DFT results

With r²SCANh, we obtain for monoclinic HgSO4 (C2/c) a V/N of 13.6 Å³/atom. Experiment gives HgSO4 (Pmn21) a volume of 12.65 Å³/atom (diffraction).
Calculations on monoclinic LaB3O6 (C2/c) with DFT-r2SCAN yield a V/N of 10.6 Å³/atom. In the lab, it shows a volume of 10.53 Å³/atom (diffraction).
With DFT-r2SCAN, we obtain for IrAl2 (I4/mmm) a total magnetic moment per atom of 0.00 Bohr magnetons per atom.
With r²SCAN+rVV10, we obtain for rhombohedral Rb2BaMo2O8 (R-3m) a formation energy per atom of -2.54 eV/atom.
Calculations on monoclinic PtBS (P2_1/c) with DFT-r2SCAN yield a total magnetic moment per atom of 0.00 Bohr magnetons per atom.
With r²SCAN+rVV10, we obtain for trigonal Mg2MnC2 (P-3m1) a calculated E_gap of 0.00 eV.
With r²SCAN+rVV10, we obtain for B2 ScCu a theoretical density of 5.37 g/cm³, a decomposition energy (negative if stable) of -44 meV per atom, an E_coh of 4.44 eV/atom and a N(E_F) of 0.61 per eV per atom.
Calculations on rhombohedral CsBrCl2 (R-3m) with r²SCAN+rVV10 yield a formation energy per atom of -1.34 eV/atom.
With DFT-PBE, we obtain for orthorhombic Cs2PtSb2 (Cmcm) a total magnetic moment per atom of 0.00 Bohr magnetons per atom.
With r²SCANh, we obtain for anatase HfO2 a V/N of 14.0 Å³/atom. Experiment gives HfO2 (P21/c) a volume of 11.53 Å³/atom (diffraction).
Calculations on orthorhombic U2OsC3 (Immm) with DFT-r2SCAN yield a largest site-resolved magnetic moment of 1.04 Bohr magnetons, a net magnetization of 0.00 T, a magnitude of the spin polarisation P at the Fermi energy of 0.0 % and a ferromagnetic stabilization energy relative to the lowest competing magnetic order of -24.2 meV per magnetic atom.
With r²SCAN+U, we obtain for magnesite (MgCO3) (R-3c) a theoretical density of 3.02 g/cm³. Experimentally, it has a density of 2.96 g/cm³ (hexagonal, 293 K).
Calculations on KFeO2 (R32) with r²SCAN+U yield a theoretical density of 2.83 g/cm³.
With DFT-r2SCAN, we obtain for tetragonal Pd5In4 (I4/mmm) a total magnetic moment per atom of 0.00 Bohr magnetons per atom.
Calculations on MnFeGaS4 (I-4) (transition: Curie) with r²SCAN linear response, Monte Carlo yield a Curie temperature from linear response of 562 K.
Calculations on monoclinic Li2MnVO4 (Pc) with r²SCAN+U yield a largest site-resolved magnetic moment of 3.98 Bohr magnetons, a net magnetization of 0.00 T and a ferromagnetic stabilization energy relative to the lowest competing magnetic order of -21 meV per magnetic atom.